Compound; Space group; System; Method; Remark; Result; experiment
SSb2Te2; C2/m; (010) slab, 8.3 Å film; DFT-PBE; -; surface energy per unit area 0.1 J m-2; -
GeSiSn; P-3m1; P-on-Si substitution, 25% P; DFT-PBEsol; doubtful; average DOS within approximately ±0.4 eV of the Fermi level 0.152 states/eV per atom; -
Bi3SbTe6; -; neutral Te antisite on the Bi site (site 1 of 3) in a sheet, 20-atom cell; DFT-PBE; -; "calculated largest energy gap near the Fermi level 0.263 eV; calculated energy separation between the highest filled and lowest empty states 0.000 eV"; -
Te-I; -; neutral lattice vacancy, 27-atom cell; DFT-PBEsol; -; "average outward relaxation of the first-neighbor shell around the defect -0.132 Å; maximum displacement of a host atom from its unrelaxed position 0.178 Å"; -
MoSTe; -; 2D form; DFT-PBE; doubtful; IP 4.4 eV; -
RbAuI3; C2/m; -; HSE06@PBE; -; calculated VBM–CBM gap 1.2 eV; band gap = 1.11 eV (distorted double perovskite, monoclinic, powder absorption spectroscopy)
MgZn2O3; R3; neutral Mg vacancy (site 1 of 2), 24-atom cell, from the pure elements; MACE-MPA-0+D3(BJ) (machine-learned potential); -; defect formation energy 7.7 eV; -
ordered Zr0.5Ti0.5N; R-3m; -; DFT-PBE; -; average volume per atom 11 Å^3/atom; -
PtSiSr; P213; neutral missing Sr atom, 24-atom cell, from the pure elements; WC; doubtful: it includes the strain energy of another functional's geometry; defect formation energy 3.9 eV; -
CHfMo; P3m1; (11-20) slab, 7.8 Å film; DFT-PBEsol; -; average DOS within approximately ±0.2 eV of the Fermi level 0.783 states/eV per atom; -
LaTe3; -; Se-on-Te substitution (5-fold site) in a sheet, 1 in 24; DFT-PBE; -; workfunction 5.0 eV; -
Cs2CrFeCl6; C2/m; -; DFT-PBEsol; -; calculated VBM–CBM gap 0.0 eV; -